Q: What does DFT (PBEsol) give for hcp technetium (space group P6$_3$/mmc, no. 194) (under uniaxial strain of +2.4% in the [1$\bar{1}$00] direction, other dimensions fixed)?
A: The average nearest-neighbor distance is 2.691 Å, the shortest bond length from Tc to its first coordination sphere is 2.691 Å and the maximum distance from Tc to its first-shell neighbors is 2.771 Å.

Task: estimate the PW91 result for rhombohedral CrW$_3$N$_4$ (space group R$\bar{3}$m, no. 166).
Answer: D(E) averaged from about 0.2 eV below to about 0.2 eV above E$_F$ 0.435 states/eV per atom, spin polarization around the Fermi energy 14.40 % and maximum atom-resolved spin moment 2.548 μ_B

Q: What does SevenNet-l3i5 (machine-learned potential) give for monoclinic Y$_4$HfZrSi$_2$O$_{14}$ (space group Cm, no. 8)?
A: The formation energy per atom is -3.31 eV atom⁻¹.

Task: estimate the PET-OMat-S (machine-learned potential) result for orthorhombic BaPbZr$_2$O$_6$ (space group Pmm2, no. 25) (-3.6% [100] uniaxial strain).
Answer: atomic volume 15.0 Å3/atom

Q: What does optB86b-vdW give for L12 Ni3Fe (space group Pm-3m)?
A: The total magnetic moment per atom is 1.16 μB/atom.
As measured, it has a saturation moment per atom of 1.183 μB (magnetic induction).

Q: What does r2SCAN meta-GGA give for Y7AlN8 (space group Cm)?
A: The atomic volume is 16.4 Å3/atom.

Q: What does DFT-LDA give for trigonal CrSe$_2$ (chromium diselenide) (space group P$\bar{3}$m1, no. 164) (+0.75% (0001) biaxial strain)?
A: The total magnetic moment per atom is 0.72 μB/atom.

Task: estimate the GFN1-xTB (tight binding) result for PbSi3C4 (space group P3m1) (+0.75% uniaxial strain along [11-20]).
Answer: atomic volume 12.7 Å3/atom

Q: What does LAK give for trigonal MoVS$_4$ (space group P$\bar{3}$m1, no. 164) (-1% [1$\bar{1}$00] uniaxial strain)?
A: The D(E) averaged from about 0.4 eV below to about 0.4 eV above E$_F$ is 0.130 states/eV per atom, the spin polarization around the Fermi energy is -34.67 % and the maximum atom-resolved spin moment is 0.973 μ_B.

Task: estimate the MACE-MPA-0 (machine-learned potential) result for orthorhombic Sn$_3$Hf$_3$N$_8$ (space group Imm2, no. 44).
Answer: formation energy per atom -0.71 eV atom⁻¹

Task: estimate the RPBE result for alpha-titanium.
Answer: D(E) averaged from about 0.2 eV below to about 0.2 eV above E$_F$ 1.106 states/eV per atom and average electron speed at the Fermi level 2.703 10⁵ m/s

Q: What does DFT (PBE) give for trigonal In$_2$O$_3$ (indium oxide) (space group P$\bar{3}$m1, no. 164)?
A: The atomic volume is 13.0 Å3/atom.
Experiment gives In2O3 (R-3c) a volume of 12.61 Å³/atom (diffraction).

Task: estimate the r2SCAN meta-GGA result for monoclinic TiTaGe$_2$Si$_2$ (space group C2, no. 5).
Answer: atomic volume 15.1 Å3/atom

Q: What does DFT (PBEsol) give for antiperovskite Ti₃TlN?
A: The formation energy per atom is -0.91 eV atom⁻¹.

Task: estimate the PET-OMat-S (machine-learned potential) result for tetragonal RhRuAl$_2$ (space group P4/mmm, no. 123).
Answer: C$_{44}$ 114.7 GPa, ν$_{VRH}$ 0.261, v$_L$ (polycrystal) 6.567 km s⁻¹, shear sound speed (polycrystalline) 3.735 km s⁻¹ and θ$_D$^el 519.3 K

Q: What does DFT (PBEsol) give for orthorhombic Mg$_2$CdZn$_2$Te$_5$ (space group Imm2, no. 44)?
A: The m$_e$* is 0.11 m_0.

Task: estimate the DFT (PBEsol) result for rutile tin dioxide (space group P4$_2$/mnm, no. 136).
Answer: compression modulus 191 GPa
When SnO2 (P42/mnm) is measured, the bulk modulus is 203 GPa (polycrystal, 293 K, adiabatic).

Task: estimate the rigid-ion Morse (force field) result for orthorhombic SnGeSi$_2$O$_8$ (space group Cmm2, no. 35) (-0.8% (100) biaxial strain).
Answer: atomic volume 9.4 Å3/atom

Q: What does DFT (PBE) give for w-boron nitride (-3% (0001) biaxial strain) (remark: without LO-TO splitting)?
A: The highest optical phonon frequency at Γ is 1150 cm⁻¹.
As measured, unstrained BN (hexagonal, AA' stacking, P63/mmc) has a highest zone-centre phonon of 1367 cm⁻¹ (infrared spectroscopy).

Task: estimate the DFT (PBEsol) result for Sc2InAl3N6 (space group Cm) (-1.5% biaxial strain in the (001) plane).
Answer: m$_e$* 0.55 m_0

Task: estimate the r2SCAN meta-GGA result for GeC3O8 (space group C2) (+2% uniaxial strain along [100]).
Answer: m$_e$* 0.87 m_0

Task: estimate the r2SCAN meta-GGA result for LaCo2As2 (space group I4/mmm).
Answer: theoretical band gap E$_g$ 0.00 eV

Q: What does PBE+D3(BJ) give for trigonal PtSSe (space group P3m1, no. 156)?
A: The atomic volume is 19.7 Å3/atom.

Task: estimate the DFT (PBEsol) result for GeSiO4 (space group Cmmm) (-1.5% uniaxial strain along [100]) (remark: without LO-TO splitting).
Answer: highest optical phonon frequency at Γ 889 cm⁻¹